Calculated properties

LiSb3O8 (space group P2, monoclinic) by HSE → V/N 11.1 Å³ per atom [measured: LiSb3O8 (P21/c): volume 11.20 Å³/atom (diffraction)]
HgAuTeCl (space group P21/m, monoclinic) by r2SCAN+rVV10 → V/N 28.6 Å³ per atom
B2 zirconium cobalt (space group Pm-3m, cubic), no spin by r²SCAN → V/N 15.8 Å³ per atom [measured: ZrCo (Pm-3m): volume 16.29 Å³/atom (diffraction)]
BaSm2CoO5 (space group Immm) by HSE → V/N 14.4 Å³ per atom [measured: volume 14.54 Å³/atom (diffraction)]
NaLaO2 (space group Pmmn) by r²SCAN → V/N 16.1 Å³ per atom
CoPtI4 (space group P42/mcm, tetragonal) by r2SCAN+U+rVV10 → V/N 40.3 Å³ per atom
RbAu(IO3)4 (space group C2) by GGA-PBE → V/N 18.5 Å³ per atom [measured: volume 16.34 Å³/atom (293 K, diffraction)]
HgBr2 (space group Cmc21) by r2SCAN+rVV10 → V/N 31.5 Å³ per atom [measured: volume 32.73 Å³/atom (diffraction)]
YPd2Ge (space group Pnma) by r²SCAN → V/N 18.2 Å³ per atom
Cu2Mn2OSe2 (space group I4/mmm, tetragonal) by r²SCAN → V/N 15.9 Å³ per atom
La2SnSe4 (space group I-42d, tetragonal) by r²SCAN → V/N 27.1 Å³ per atom
K2BeF4 (dipotassium tetrafluoroberyllate) (space group Pnma, orthorhombic) by r2SCAN0 → V/N 14.2 Å³ per atom [measured: volume 14.41 Å³/atom (diffraction)]
CdS2O7 (space group P21) by r²SCAN → V/N 15.1 Å³ per atom
Li7TbCd2 (space group P4/mmm) by r²SCAN → V/N 21.2 Å³ per atom
BePdF6 (space group P-1, triclinic) by r2SCAN+rVV10 → V/N 11.2 Å³ per atom
Nb2S5 (space group P21/m, monoclinic) by r²SCAN → V/N 21.8 Å³ per atom